DFT results

## Ga4AlInN6 (space group Cmmm), +1.6% uniaxial strain along [001]
HSE results
lowest zone-center optical phonon frequency (negative if imaginary): -98.00 1/cm

## Co3Ni5B8 (space group Cm)
PET-OMat-S (machine-learned potential) results
lowest zone-center optical phonon frequency (negative if imaginary): 137.4 1/cm

## FeCo2Ni2 (space group R3m)
MEAM (force field) results
lowest zone-center optical phonon frequency (negative if imaginary): 85.12 1/cm

## hexagonal zinc(II) sulfide, ε_biax = +3% in the (11-20) plane
r²SCAN results
lowest zone-center optical phonon frequency (negative if imaginary): 74.38 1/cm

## NiAgAs (space group F-43m)
r²SCAN results
lowest zone-center optical phonon frequency (negative if imaginary): 145.1 1/cm

## HfZrO2Se2 (space group Pmm2), at a pressure of 4 GPa
GGA-PBEsol results
lowest zone-center optical phonon frequency (negative if imaginary): 44.10 1/cm

## ScHf5N4 (space group C2/m)
PET-OMat-S (machine-learned potential) results
lowest zone-center optical phonon frequency (negative if imaginary): 92.15 1/cm

## Co6Zn3Al2Ga (space group Cmmm)
PET-OMat-S (machine-learned potential) results
lowest zone-center optical phonon frequency (negative if imaginary): 89.88 1/cm

## tetragonal calcium titanium oxide, under uniaxial strain of +1.5% in the [110] direction
MACE-MPA-0 (machine-learned potential) results
lowest zone-center optical phonon frequency (negative if imaginary): -155.9 1/cm

## In4Al2NP5 (space group Pm)
MACE-MPA-0 (machine-learned potential) results
lowest zone-center optical phonon frequency (negative if imaginary): 55.69 1/cm

## Ir5Al (space group P4/mmm)
r²SCAN results
lowest zone-center optical phonon frequency (negative if imaginary): 57.11 1/cm

## ZnHg5S2Te4 (space group P3m1)
GGA-PBEsol results
lowest zone-center optical phonon frequency (negative if imaginary): 15.40 1/cm

## AgCu2LaBi2 (space group P-3m1)
MACE-MPA-0 (machine-learned potential) results
lowest zone-center optical phonon frequency (negative if imaginary): 39.67 1/cm

## WTiSe4 (space group Cmmm)
GFN1-xTB (tight binding) results
lowest zone-center optical phonon frequency (negative if imaginary): -71.51 1/cm

## Al3S2 (space group R-3m)
MACE-MPA-0 (machine-learned potential) results
lowest zone-center optical phonon frequency (negative if imaginary): 92.90 1/cm

## C28H12F4N4O2S2 (space group P-1)
PET-MAD-S 1.6+D3(BJ) (machine-learned potential) results
lowest zone-center optical phonon frequency (negative if imaginary): 46.28 1/cm

## RuAuF6 (space group P-31c)
SevenNet-0 (machine-learned potential) results
lowest zone-center optical phonon frequency (negative if imaginary): -27.73 1/cm

## MnFeGe2 (space group P4/mmm)
PET-OMat-S (machine-learned potential) results
lowest zone-center optical phonon frequency (negative if imaginary): 127.3 1/cm

## Pd5Li2Sb (space group I4/mmm)
GGA-PBEsol results
lowest zone-center optical phonon frequency (negative if imaginary): 85.75 1/cm

## C26H16Te2 (space group P2/c)
rVV10 results
lowest zone-center optical phonon frequency (negative if imaginary): 14.54 1/cm

## V2Mn (space group P-3m1)
PET-OMat-S (machine-learned potential) results
lowest zone-center optical phonon frequency (negative if imaginary): 232.3 1/cm

## CoZrNi2Si4 (space group Pmm2)
PET-OMat-S (machine-learned potential) results
remark: doubtful: it relaxed to a cell whose proportions differ from the given one's by over 8%
lowest zone-center optical phonon frequency (negative if imaginary): 101.1 1/cm

## Cd7Cu (space group Fmmm)
GGA-PBEsol results
lowest zone-center optical phonon frequency (negative if imaginary): 32.70 1/cm

## Si20H46N2O2Zn2 (space group P-1)
rVV10 results
lowest zone-center optical phonon frequency (negative if imaginary): 21.17 1/cm

## RbMgP (space group P4/nmm)
PET-OMAD-S (machine-learned potential) results
lowest zone-center optical phonon frequency (negative if imaginary): 72.77 1/cm

## Nb4ZrB6 (space group Cmmm)
PET-OMat-S (machine-learned potential) results
lowest zone-center optical phonon frequency (negative if imaginary): 136.0 1/cm

## orthoenstatite-type magnesium metagermanate
CAM-B3LYP results
lowest zone-center optical phonon frequency (negative if imaginary): 61.83 1/cm

## scandium(III) oxide (space group R-3)
GGA-PBEsol results
lowest zone-center optical phonon frequency (negative if imaginary): 191.9 1/cm
average high-frequency dielectric constant: 4.587
static refractive index n(0) averaged over directions: 2.142
birefringence (ne − no): -0.143
measured: Sc2O3 (Ia-3): electronic permittivity = 4 (from n squared), refractive index = 1.9943 (single crystal, at 589.3 nm, small-prism refractometry)

## C4H7BrINS2 (space group Cc)
PET-OMAD-S+D3(BJ) (machine-learned potential) results
lowest zone-center optical phonon frequency (negative if imaginary): -42.69 1/cm

## SrIr3Ga2 (space group P6/mmm)
PET-OMAD-S (machine-learned potential) results
lowest zone-center optical phonon frequency (negative if imaginary): 31.32 1/cm

## C7H7Cl2CuN7 (space group P-1)
rVV10 results
lowest zone-center optical phonon frequency (negative if imaginary): 14.78 1/cm

## Cs4RbLiO2Se (space group P4/mmm)
SevenNet-l3i5 (machine-learned potential) results
lowest zone-center optical phonon frequency (negative if imaginary): 12.17 1/cm